First-principles data

## α-germanium monotelluride (R3m), +1.6% biaxial strain in the (0001) plane
DFT (PBEsol) results
lowest optical-branch frequency at the BZ center (negative for an imaginary mode): 55.00 cm⁻¹

## SrSn$_{2}$As$_{2}$ (R$\bar{3}$m), -1.6% biaxial strain in the (0001) plane
DFT (PBEsol) results
cell length a: 4.152 Å
unit-cell parameter c: 26.79 Å
density: 5.915 g/cc
average nearest-neighbor distance ⟨d$_{NN}$⟩: 2.832 Å
minimum first-shell coordination distance d$_{min}$ of Sn: 2.764 Å
distance from tin to the furthest atom in its first coordination sphere: 2.764 Å
lab value: unstrained SrSn2As2 (R-3m): a = 4.204, c = 26.726 Å (diffraction)

## Pb$_{2}$Sn$_{8}$Se$_{5}$Te$_{5}$ (Cm)
DFT (r2SCAN) results
atomic volume: 31.0 Å³/atom

## W$_{5}$N$_{6}$ (P6$_{3}$/mcm), on the lattice of Nb5N6
rev-vdW-DF2 results
theoretical band gap: 0.00 eV

## InAlSn$_{4}$As$_{2}$ (P$\bar{6}$m2)
rVV10 results
remark: doubtful
DOS at the Fermi level: 0.519 states/eV per atom

## Bi2Br3I3, sheet, +2.4% uniaxial strain in its plane, at right angles to a shortest lattice vector
DFT (PBE) results
E$_{strain}$: 0.966 meV/atom
uniaxial stress (tension positive): 0.215 N/m

## Mn$_{3}$Ir (P6$_{3}$/mmc), +2.4% biaxial strain in the (10-10) plane
DFT (r2SCAN) results
D(E) averaged from about 0.2 eV below to about 0.2 eV above E$_{F}$: 1.130 states/eV per atom

## KPrH2 (P-3m1)
DFT (PBEsol) results
lowest optical-branch frequency at the BZ center (negative for an imaginary mode): 55.49 cm⁻¹

## CuZn$_{2}$O$_{3}$ (C2)
DFT (PBEsol) results
remark: doubtful
magnetic moment per atom: 0.15 μB/atom

## ZrZn$_{3}$ (Fm$\bar{3}$m)
PET-MAD-S 1.6 (machine-learned potential) results
atomic volume: 16.0 Å³/atom

## Cs$_{6}$PAs (P$\bar{6}$m2)
DFT-LDA results
remark: doubtful: it includes the strain energy of another functional's geometry
E$_{form}$: -0.27 eV atom⁻¹

## FeB-type YNi (Pnma)
DFT (PBEsol) results
E$_{form}$: -0.43 eV atom⁻¹

## BaPbZr$_{2}$O$_{6}$ (P4/mmm), -1.5% uniaxial strain along [110]
DFT (PBEsol) results
E$_{strain}$: 2.316 meV/atom
uniaxial stress σ (positive in tension): -3.284 GPa

## Y$_{5}$LuTa$_{2}$O$_{14}$ (C2/m), on the lattice of LaY5Ta2O14
mBJ results
remark: doubtful
conduction-band effective mass: 1.90 m0

## magnesium metatitanate (C2/m)
DFT (r2SCAN) results
atomic volume: 10.4 Å³/atom
lab value: MgTiO3 (R-3): volume = 10.25 Å³/atom (diffraction)

## MgSn$_{2}$O$_{5}$ (Cmcm), +1% uniaxial strain along [010]
DFT (PBE) results
remark: doubtful
hole effective mass (harmonic mean over directions): 1.681 m0